We ran HISS+SOC on ZnHg2Be3S6 in No. 156 and found that its mean atomic volume is 18.5 Å³ per atom.
When Rb2NaGaI4 in P2/m (at 2 GPa) is calculated with r2SCAN, the mean atomic volume is 38.0 Å³ per atom.
When Mo2InKO8 in No. 164 is calculated with HSE06, the mean atomic volume is 18.2 Å³ per atom. As measured, Mo2InKO8 (Pnma) has a volume of 15.81 Å³/atom (diffraction).
When B2NP in No. 115 is calculated with LAK, the mean atomic volume is 8.9 Å³ per atom.
We ran PBEsol on CuLuSi in No. 194 and found that its mean atomic volume is 16.9 Å³ per atom. When it is measured, the volume is 17.33 Å³/atom (diffraction).
When Cd2MgSSe2 in No. 156 is calculated with B3LYP, the mean atomic volume is 22.3 Å³ per atom.
We ran HSEsol on IrB in No. 194 and found that its mean atomic volume is 10.1 Å³ per atom.
When Hg2CdTe2Se in No. 36 is calculated with r2SCAN+D3(BJ), the mean atomic volume is 32.7 Å³ per atom.